Computed values

* VNbS4 in P-6m2, no. 187: rVV10 calculated bandgap 0.00 eV
* ZnSiN2 in R-3m, no. 166: PBE0@PBE calculated bandgap 4.17 eV
* HfW2NbO8 in P2/m, no. 10: r²SCAN calculated bandgap 0.00 eV
* Li6O2ClBr in P4/mmm, no. 123, uniaxial strain ε = +1.2% along [001]: LDA calculated bandgap 4.36 eV
* Sn3SSeTe in I4mm, no. 107, (100) plane strained biaxially by -2%: mBJ calculated bandgap 0.00 eV
* ordered GaSe0.5S0.5 in P-6m2, no. 187: GW (G0W0 from PBEsol) calculated bandgap 1.91 eV
* Zr4IrCu3 in P4/mmm: PBEsol calculated bandgap 0.00 eV
* Li8GeO6 in P63cm, no. 185: HSE06@PBE calculated bandgap 5.42 eV
* TiWO5 in Pmn21, no. 31: PBE calculated bandgap 1.00 eV
* ordered AlSe0.5S0.5 in P-6m2, no. 187, lattice fixed to that of Ga2SeS: LDA calculated bandgap 0.96 eV
* Tl3SbS3 in R3m, no. 160: HSE06@PBE calculated bandgap 1.75 eV [experiment: band gap = 1.48 eV (direct)]
* LaAgSTe in P21/c, no. 14, biaxially strained by +1.6% in the (010) plane, cell otherwise fixed: LDA calculated bandgap 0.55 eV
* AlAsO4 in P3221: PBE+D3(BJ) calculated bandgap 4.02 eV
* Na2HCl in R-3m, no. 166, (10-10) plane strained biaxially by +0.5%: PBEsol+D3(BJ) calculated bandgap 4.01 eV
* SnSi3 in R3m: r²SCAN calculated bandgap 0.32 eV
* SnPtS4, two-dimensional structure: rSCAN calculated bandgap 1.46 eV
* CuZn in Pm-3m, no. 221, lattice fixed to that of AuZn: vdW-DF calculated bandgap 0.00 eV
* hexagonal K3Sb, under an applied pressure of 4 GPa: vdW-DF2 calculated bandgap 0.55 eV [experiment: K3Sb (hexagonal, Na3As type, P63/mmc): band gap = 1.1 eV (n-type)]
* CdSn2O3 in C2/m, no. 12, uniaxial strain ε = -1.2% along [010]: PBE calculated bandgap 1.07 eV
* Ge2SeSO6 in Pm, no. 6: PBEsol calculated bandgap 2.59 eV
* HfSnS4 in I41/a: LDA (remark: doubtful: the gap is so narrow that the bands may be crossed or inverted) calculated bandgap 0.08 eV
* rock-salt GaN: LAK calculated bandgap 1.41 eV [experiment: GaN (P63mc): band gap = 3.42 eV (direct)]
* RbBr in Pm-3m, no. 221, +6.75% [001]/[110] shear strain: GW (G0W0 from PBE) calculated bandgap 6.89 eV [experiment: unstrained RbBr (NaCl structure, Fm-3m): band gap = 7.2 eV]
* WSTe, two-dimensional structure: rev-vdW-DF2 calculated bandgap 1.22 eV
* TaMoSe2Te2 in P3m1, no. 156, (0001) plane strained biaxially by +1.6%: WC calculated bandgap 0.00 eV
* BaCl2 in Pnma, no. 62, biaxially strained by -3.6% in the (001) plane, cell otherwise fixed: HSE06@PBE calculated bandgap 6.04 eV
* WSeS in P-6m2, no. 187: rev-vdW-DF2 calculated bandgap 0.64 eV [experiment: WSeS (P3m1): optical gap = 1.84 eV (film, 1 layer, photoluminescence band centre)]
* In3Al3PAs5 in P3m1: HSE06@PBE calculated bandgap 1.37 eV
* ordered Hf0.25Zr0.75O2 in P-4m2, no. 115, (001) plane strained biaxially by -1.5%: PBE calculated bandgap 4.23 eV
* Ta3Si5 in P4/mmm, at 15 GPa: r²SCAN calculated bandgap 0.00 eV
* Li2TiO3 in C2/c, no. 15: mBJ calculated bandgap 3.65 eV
* ordered In0.5Al0.5P in P-4m2, no. 115, uniaxial strain ε = +1% along [110]: HSE06 calculated bandgap 2.30 eV [experiment: In0.5Al0.5P (zincblende random alloy, F-43m): smallest direct gap = 2.6 eV (film, low-temperature optical absorption)]